Q: What does rigid-ion Morse (force field) give for MgCoO2 (P3m1)?
A: The bulk modulus is 117 GPa.

Q: What does DFT-PBEsol give for In2GaAlO6 (P-6m2)?
A: The bulk modulus is 192 GPa.

Q: What does PET-MAD-S 1.6 (machine-learned potential) give for BaSrIn6 (Fm-3m)?
A: The bulk modulus is 32 GPa.

Task: estimate the DFT-PBEsol result for ScNbB4 (P6/mmm).
Answer: bulk modulus 249 GPa

Task: estimate the DFT-PBE result for In3GaSb4 (P-43m).
Answer: bulk modulus 38 GPa

Task: estimate the DFT-PBEsol result for simple cubic Sb.
Answer: bulk modulus 63 GPa
Measurements on Sb (trigonal, R-3m) find a bulk modulus of 42 GPa.

Task: estimate the rev-vdW-DF2 result for BN (P-6m2).
Answer: bulk modulus 140 GPa
When BN (zinc blende, F-43m) is measured, the bulk modulus is 400 GPa (300 K).

Q: What does DFT-PBEsol give for Pt2CuIn (P4/mmm)?
A: The bulk modulus is 198 GPa.

Q: What does MACE-MPA-0 (machine-learned potential) give for NiCu2 (Fm-3m)?
A: The bulk modulus is 98 GPa.

Task: estimate the PET-OMAD-S+D3(BJ) (machine-learned potential) result for Hg2SSe (P3m1).
Answer: bulk modulus 59 GPa

Q: What does SevenNet-l3i5 (machine-learned potential) give for Pd3GaBiS2 (R-3m)?
A: The bulk modulus is 47 GPa.

Task: estimate the MACE-MPA-0 (machine-learned potential) result for Y2HfGeO7 (Cm).
Answer: bulk modulus 110 GPa

Task: estimate the optB88-vdW result for NbAs (I41md).
Answer: bulk modulus 167 GPa
Measurements on it find a bulk modulus of 179.6 GPa (tetragonal, powder, 300 K, high-pressure XRD).

Q: What does PBE+U+D3(BJ) give for Cu2InScO4 (P-3m1)?
A: The bulk modulus is 129 GPa.

Q: What does PET-MAD-S 1.6 (machine-learned potential) give for Sc3Y2AlN6 (C2/m)?
A: The bulk modulus is 178 GPa.

Q: What does DFT (LDA) give for cubic perovskite MgSnO3?
A: The bulk modulus is 179 GPa.